fluorite-type LuH₂, -2% (001) biaxial strain by PBEsol → cell volume per atom 10.0 A^3/atom [observed: unstrained LuH2 (Fm-3m): volume = 10.62 Å³/atom (diffraction)]
FeNiP [Pm], -1% (010) biaxial strain by PBE (remark: doubtful) → electronic density of states near the Fermi level (within about 0.2 eV) 0.399 states/eV per atom, spin polarization P close to the Fermi level -51.83 %
InGa₃Al₂N₆ [R3], +3% (0001) biaxial strain by LDA → m_h* (harmonic average over directions) 0.477 mₑ
ZnAl2O4 spinel [Fd-3m] by PBEsol (remark: doubtful: it includes the strain energy of another functional's geometry) → formation energy -2.67 eV/atom [observed: formation enthalpy = -2067 kJ/mol (cubic)]
Sc3InAl2N6 [Cm] by WC → computed min. direct gap 2.175 eV
BaI₂ [Fm-3m] by PBEsol → Poisson's ratio ν_H in the Hill approximation 0.339, longitudinal wave velocity of the polycrystalline aggregate 2.629 km/s, aggregate shear-wave velocity V_S 1.297 km/s, θ_D from the mean sound velocity 121.7 K
InGaO₃ [Cm], [010] axis strained uniaxially by -1% by PBEsol → largest Ga–ligand distance in the first coordination shell 2.101 Å, average strain perpendicular to the loading direction 0.265 %
anti-Ruddlesden-Popper Sr4P2O [I4/mmm] by PBE+D3 → m_h* (harmonic average over directions) 0.589 mₑ
NaLaCrO₄ [P4/nmm] by PBE+U → lattice constant a 3.797 Å, unit-cell edge length c 12.71 Å
SnSi₁₁ [C222], 12 GPa by r²SCAN → cell volume per atom 14.8 A^3/atom
TaVRu₂ [P4/mmm], -0.75% (001) biaxial strain by LDA → electronic density of states near the Fermi level (within about 0.2 eV) 0.931 states/eV per atom, average v_F 3.634 10⁵ m/s
InGaAlAs₃ [P3m1] by SevenNet-0 (machine-learned potential) → softest optical mode frequency at q = 0 (negative if unstable) 42.57 cm-1
NiSnAs₂ [R3m], [11-20] axis strained uniaxially by +2% by PBE → cell volume per atom 23.6 A^3/atom
TiMoN₂ [P4/mmm], constrained to the TiNbN₂ lattice by LAK (remark: doubtful) → average v_F 5.040 10⁵ m/s
AgInBi [Imm2], [010] axis strained uniaxially by -1% by r²SCAN → cell volume per atom 25.1 A^3/atom
Sn₂S₃Te [Ima2] by PBEsol (remark: doubtful: it includes the strain energy of another functional's geometry) → formation energy -0.30 eV/atom
elpasolite Cs₂NaInCl₆ by CHGNet 0.3.0+D3(BJ) (machine-learned potential) → cell volume per atom 29.6 A^3/atom
Mg₂SnSiN₄ [C2], 12 GPa by HSE06@PBE → computed min. direct gap 3.964 eV
Cs₄TiSnCl₁₂ [P4/mmm], 2 GPa by PBEsol → lattice constant a 6.987 Å, unit-cell edge length c 9.852 Å, calculated density 3.879 g/cm^3, mean NN distance 2.627 Å, d_min(Cs–first shell) 3.474 Å, largest Cs–ligand distance in the first coordination shell 3.506 Å
Sr₂TiSnO₆ [P4mm], (001) biaxial strain, ε_∥ = +2.25%, ε_⊥ = 0 by MACE-MPA-0 (machine-learned potential) → E_strain 13.79 meV/atom, avg. in-plane stress (+ = tension) 6.979 GPa
InGa₃As₄ [Amm2], +4.5% (001) biaxial strain by r²SCAN → E_strain 29.51 meV/atom, avg. in-plane stress (+ = tension) 4.115 GPa
CuAu-ordered Ga₂AsSb by SCAN → formation energy -0.24 eV/atom
LaYCu₂Sb₄ [P4mm], [100] axis strained uniaxially by +2.4% by PBEsol → cell volume per atom 23.1 A^3/atom
PbZnS₂ [R-3m] by MACE-MPA-0 (machine-learned potential) → softest optical mode frequency at q = 0 (negative if unstable) -49.63 cm-1